DFT results

r2SCAN+U gives SnMnF<sub>6</sub> in P312 a volume per atom of 13.7 A^3/atom. Experiment gives SnMnF6 (R-3) a volume of 14.93 Å³/atom (diffraction). r2SCAN+rVV10 gives ScLa<sub>2</sub>CaSe<sub>4</sub> in P2/m a volume per atom of 25.3 A^3/atom. DFT (r2SCAN) gives Zn<sub>5</sub>Zr<sub>4</sub>Hf in P4/mmm a volume per atom of 18.2 A^3/atom. DFT (r2SCAN) gives CoBa<sub>2</sub>LiH<sub>6</sub> in P-3m1 a volume per atom of 12.6 A^3/atom. DFT (r2SCAN) predicts that HfPd9Ag2 in P4/mmm has a volume per atom of 15.6 A^3/atom. DFT (r2SCAN) gives Cu<sub>2</sub>GdPrO<sub>2</sub>Se<sub>2</sub> in P4mm a volume per atom of 17.3 A^3/atom. DFT (r2SCAN) gives PbLiNaO<sub>3</sub> in C2/m a volume per atom of 12.0 A^3/atom. r2SCAN+rVV10 predicts that GeN2I2 in C2/m has a volume per atom of 31.0 A^3/atom. DFT (r2SCAN) predicts that AuLa<sub>2</sub>Si in P2<sub>1</sub>/m has a volume per atom of 27.3 A^3/atom. r2SCAN+rVV10 gives WTa<sub>3</sub>Se<sub>8</sub> in Cm a volume per atom of 21.8 A^3/atom. r2SCAN+U+rVV10 predicts that TiRb<sub>3</sub>Cl<sub>4</sub>F<sub>2</sub> in I4/mmm has a volume per atom of 27.5 A^3/atom. DFT (r2SCAN) gives PbRhLa in P-62m a volume per atom of 24.0 A^3/atom. DFT (r2SCAN) predicts that bismuth orthovanadate in C2 has a volume per atom of 15.4 A^3/atom. In the lab, BiVO4 (Pbcn) shows a volume of 13.46 Å³/atom (diffraction). r2SCAN+rVV10 predicts that Ba(H2S)(SH)2 in Pmc21 has a volume per atom of 18.8 A^3/atom. DFT (r2SCAN) gives Pd<sub>2</sub>ZrSc<sub>3</sub> in P4/mmm a volume per atom of 19.8 A^3/atom. r2SCAN+rVV10 gives LaSBr in P21/c a volume per atom of 29.4 A^3/atom. r2SCAN+rVV10 predicts that TaTe<sub>2</sub>Br<sub>2</sub> in C2/m has a volume per atom of 29.1 A^3/atom. DFT (r2SCAN) gives AgRu<sub>5</sub>Y<sub>6</sub> in Immm a volume per atom of 20.1 A^3/atom. r2SCAN+rVV10 predicts that TiCeRbSe<sub>4</sub> in P2<sub>1</sub>/m has a volume per atom of 30.6 A^3/atom. r2SCAN+rVV10 gives KHgTlSe in F-43m a volume per atom of 28.9 A^3/atom. DFT (r2SCAN) gives GaFe<sub>6</sub> in R-3m a volume per atom of 11.9 A^3/atom. r2SCAN+rVV10 predicts that chromium selenide bromide in Pmmn has a volume per atom of 23.6 A^3/atom. DFT (r2SCAN) gives In<sub>3</sub>PtZr<sub>12</sub> in P4/mmm a volume per atom of 21.8 A^3/atom. r2SCAN+rVV10 predicts that C<sub>6</sub>H<sub>14</sub>N<sub>2</sub>O<sub>9</sub> in C2/c has a volume per atom of 8.7 A^3/atom. DFT (r2SCAN) gives CoMnC in P2<sub>1</sub>/c a volume per atom of 9.7 A^3/atom. DFT (r2SCAN) predicts that hafnium tin carbide in R-3m has a volume per atom of 17.5 A^3/atom. r2SCAN+rVV10 gives AlBaSbSe<sub>4</sub> in P2<sub>1</sub>/m a volume per atom of 29.5 A^3/atom. DFT (r2SCAN) predicts that SmZnGa in P63/mmc has a volume per atom of 21.1 A^3/atom. r2SCAN+rVV10 predicts that TlFrBr<sub>2</sub> in R-3m has a volume per atom of 42.3 A^3/atom. r2SCAN+rVV10 gives cadmium(II) selenide in Pm-3n a volume per atom of 35.4 A^3/atom. In the lab, CdSe (P63mc) shows a volume of 28.05 Å³/atom (diffraction). r2SCAN+U gives NpAgNaBr<sub>6</sub> in P-31c a volume per atom of 31.4 A^3/atom. DFT (r2SCAN) predicts that Zn<sub>2</sub>AuLa<sub>6</sub> in Fmmm has a volume per atom of 30.8 A^3/atom.